CaSrBa₂S₄ in #65 by DFT (PBEsol) -> computed band gap 2.1 eV
PbScSe₃ in #36 by r2SCAN+rVV10 -> electronic DOS in a window of about ±0.2 eV centered on the Fermi energy 0.352 states/eV per atom
AuCl3 in P21/c, +0.75% biaxial strain in the (001) plane by rMS-RPBEl -> computed band gap 1.5 eV
HgZnSb in #186 by DFT (PBEsol) -> E_form 0.1 eV/atom
1T-TaS₂ in #164, uniaxial strain ∥ [112̄0]: -2.25% by r2SCAN+D3(BJ) -> V/N 19 Å³/atom [expt.: unstrained TaS2 (Fmm2): volume 35.06 Å³/atom (diffraction)]
Bi₂Ag₈Sb in #12 by MACE-MPA-0 (machine-learned potential) -> V/N 22 Å³/atom
V₂Se₃SH₂ in #8 by DFT-LDA -> computed band gap 1.0 eV
Ta4HfW5 in P4/mmm by DFT (PBEsol) -> E_form 0.0 eV/atom
Hf3Si3N8 in C2 by PET-OMAD-S+D3(BJ) (machine-learned potential) -> lowest q = 0 optical phonon frequency ν_opt (minus sign if imaginary) 99.80 cm⁻¹
HfZrTiRuN4 in P2/m, +4.5% biaxial strain in the (001) plane, other dimensions held by DFT-LDA -> electronic DOS in a window of about ±0.2 eV centered on the Fermi energy 0.822 states/eV per atom
Y2FeAu in P4/mmm, -1.5% biaxial strain in the (001) plane by hybrid DFT (HSE06) (remark: doubtful) -> electronic DOS in a window of about ±0.2 eV centered on the Fermi energy 0.510 states/eV per atom, maximum site-projected spin moment 2.653 μ_B
SiSe₂ in #164 by optB88-vdW -> V/N 22 Å³/atom [expt.: SiSe2 (Ibam): volume 28.25 Å³/atom (diffraction)]
PtZr₂HfSe₈ in #6 by PET-OMat-S+D3(BJ) (machine-learned potential) -> total-energy difference E − E(ordered P2/m) -2.961 meV atom⁻¹
Ag₂USi₂ in #139 by HSEsol -> V/N 18 Å³/atom
NbCsS₃ in #38 by TASK -> electron effective mass m* 0.98 m_e
PdTa in #129, uniaxial strain ∥ [100]: +1% by PET-OMat-S (machine-learned potential) -> V/N 17 Å³/atom
ZrBaO₃ in #148, lattice parameters set to SrZrO₃ values by DD-RSH-CAM -> computed lowest direct band-gap energy E_dir 7.179 eV [expt.: unstrained ZrBaO3 (cubic perovskite, Pm-3m): smallest direct gap 5.3 eV (Γ-Γ)]
Mg₅Sr₂Si₃ in #99 by DFT (PBEsol) -> reflectivity at 589 nm 55.45 %, n at 589 nm 3.682, imaginary refractive index (589 nm) 3.337, n at 193 nm 0.520, imaginary refractive index (193 nm) 1.756
HfTiC in R3m by DFT (r2SCAN) -> electronic DOS in a window of about ±0.4 eV centered on the Fermi energy 0.435 states/eV per atom
Pb2ZnGe2O7 in P-421m by MACE-MPA-0 (machine-learned potential) -> E_form -1.7 eV/atom
C₄HN₅ in #14 by r2SCAN+D3(BJ) -> smallest first-neighbour distance of hydrogen 1.023 angstrom, longest H–X distance (X = first-shell neighbor) 1.023 angstrom
Ni₂Ru₃Mo₅ in #8, pressurized to 5 GPa by r2SCAN+rVV10 -> computed band gap 0.0 eV
Al₃PtTi₂ in #65, +4.5% [100]/[010] shear strain by DFT (r2SCAN) -> computed band gap 0.0 eV
Zn₂CaRb₂S₄ in #12 by DFT (r2SCAN) -> V/N 25 Å³/atom